monoclinic Al$_{2}$B$_{3}$N$_{3}$P$_{2}$ (Cm), at 10 GPa
functional: LAK
remark: doubtful
effective mass of electrons: 0.51 m0

Rb5KCo2O5 (Cm)
functional: r2SCAN
net magnetization: 0.00 μB per atom

monoclinic ordered Sn$_{0.75}$Ge$_{0.25}$ (C2/m)
functional: SevenNet-0 (machine-learned potential)
remark: doubtful: it relaxed to a cell whose proportions differ from the given one's by over 8%
V/N: 26.6 Å^3/atom

tetragonal GeO$_{2}$ (I4$_{1}$/amd)
functional: PBEsol
remark: without LO-TO splitting
highest-frequency Γ mode without LO–TO splitting: 797 cm^-1
lab value: GeO2 (rutile-type, P42/mnm): highest zone-centre phonon 873 cm⁻¹ (300 K, micro-Raman spectroscopy)

Ge$_{2}$S$_{5}$SbSc, two-dimensional (2D) nanosheet, +1.5% biaxial strain in its plane
functional: HSE06
theoretical lowest direct band-gap energy E$_{dir}$: 1.184 eV

Sr2ScNbO6 (P4/mmm)
functional: PBEsol
lattice parameter along the a axis: 4.025 angstrom
c: 8.097 angstrom
ρ: 5.180 g/cc
avg. NN distance r$_{NN}$: 2.124 angstrom

cubic BaInO$_{6}$SrTa (F-43m)
functional: PBE
theoretical lowest direct band-gap energy E$_{dir}$: 4.031 eV

rhombohedral B$_{5}$InN$_{6}$ (R32)
functional: PBE+D3(BJ)
heat of formation: -0.69 eV/atom

monoclinic C$_{2}$Nb$_{2}$Sr (P2/m), +1% biaxial strain in the (010) plane
functional: r2SCAN
distance from carbon to the furthest atom in its first coordination sphere: 2.175 angstrom
out-of-plane strain ε$_{⊥}$ for the (010) orientation: -0.574 %

GeSb2Se4 (R-3m)
functional: PBEsol
average DOS within approximately ±0.2 eV of the Fermi level: 0.321 states/eV per atom

hexagonal CrPTi (P-62m)
functional: PET-OMat-S (machine-learned potential)
heat of formation: -0.97 eV/atom

ordered SnSe$_{0.5}$Te$_{0.5}$, two-dimensional (2D) nanosheet, +3% biaxial strain in its plane
functional: PBEsol
E(ε) − E(0): 18.85 meV atom⁻¹
mean in-plane stress (σ$_{xx}$ + σ$_{yy}$)/2 (negative in compression): 1.970 N/m

Zn2SSe (P3m1)
functional: r2SCAN
V/N: 21.1 Å^3/atom

SrCaPb2S6 (I-42m)
functional: PBEsol
ρ: 4.569 g/cc
avg. NN distance r$_{NN}$: 2.564 angstrom
lattice parameter along the a axis: 6.889 angstrom
c: 11.25 angstrom
average distance from the S site to its 2 nearest neighbors: 2.572 angstrom

TaVAsP (Imm2)
functional: PET-OMat-S (machine-learned potential)
remark: without LO-TO splitting
highest-frequency Γ mode without LO–TO splitting: 375 cm^-1

orthorhombic As$_{4}$Ga$_{2}$In$_{3}$P (Imm2), +6.75% shear strain between [001] and [010]
functional: SCAN
remark: doubtful: the gap is so narrow that the bands may be crossed or inverted
theoretical E$_{g}$: 0.07 eV

rhombohedral AgNi (R-3m)
functional: EAM (force field)
V/N: 14.6 Å^3/atom

orthorhombic Ba$_{2}$Cu$_{3}$LaO$_{7}$ (Pmmm), +1% biaxial strain in the (001) plane
functional: PBEsol
theoretical E$_{g}$: 0.00 eV

CoPtNi2 (Cmmm)
functional: WC
average DOS within approximately ±0.2 eV of the Fermi level: 1.360 states/eV per atom
average band velocity magnitude at E$_{F}$: 2.532 10⁵ m/s
spin polarization ratio near the Fermi energy: -70.22 %
largest local magnetic moment (spin contribution): 1.845 μ_B

monoclinic FeGe$_{2}$MnO$_{6}$ (C2/c)
functional: r2SCAN
largest local magnetic moment (spin contribution): 4.540 μ_B

beta-BaCu$_{2}$S$_{2}$, +2% uniaxial strain along [100], other dimensions held
functional: PBEsol
avg. NN distance r$_{NN}$: 2.540 angstrom
minimum first-shell coordination distance d$_{min}$ of S: 2.364 angstrom
distance from sulfur to the furthest atom in its first coordination sphere: 2.385 angstrom

orthorhombic Ca$_{2}$O$_{4}$Ru (Cmce), +1.5% uniaxial strain along [010]
functional: PBEsol
distance from oxygen to the furthest atom in its first coordination sphere: 2.247 angstrom
mean transverse normal strain: -0.532 %

trigonal AsBe$_{2}$I (P3m1)
functional: LDA
effective mass of electrons: 0.39 m0

tetragonal SiSmZn (P4/nmm)
functional: PBE
ρ: 6.419 g/cc
avg. NN distance r$_{NN}$: 2.773 angstrom
lattice parameter along the a axis: 4.225 angstrom
c: 7.066 angstrom
average distance from the Zn site to its 4 nearest neighbors: 2.613 angstrom